Calculations on B1 F1 Mg2 N2 [No. 166] with r²SCAN+rVV10 yield a magnetic moment per atom of 0.00 μB/atom. With r2SCAN, we obtain for Ag7 F27 Fe3 Ga1 O3 Zn7 [No. 143] an E<sub>form</sub> of -2.09 eV per atom. With r²SCAN+U, we obtain for Cr1 Cu1 O4 [No. 63] a maximum local moment m<sub>max</sub> of 0.68 μ_B, a saturation magnetisation μ_0M_s of 0.00 T and an E(lowest non-FM order) − E(FM) of -6 meV per magnetic atom. With HSE06, we obtain for KVO3 [Pbcm] a calculated smallest direct gap of 4.65 eV. Measurements on KVO3 (Pbcm) find a band gap of 3.1 eV (powder, 295 K, diffuse reflectance). Calculations on Ba2FeCrO5 [P-6m2] with r²SCAN+U yield a magnetic moment per atom of 0.00 μB/atom. Calculations on Cu1 O6 W2 [No. 123] with r2SCAN yield an E<sub>form</sub> of -1.83 eV per atom. With r2SCAN, we obtain for Si1 Ta7 [No. 11] an E<sub>form</sub> of -0.22 eV per atom. With the RPA on formation and cohesion (on r²SCAN's orbitals), we obtain for icosahedral boron arsenide (B<sub>6</sub>As) a RPA energy of formation ΔE<sub>f</sub> of -0.22 eV per atom and a RPA cohesive energy of 5.41 eV per atom.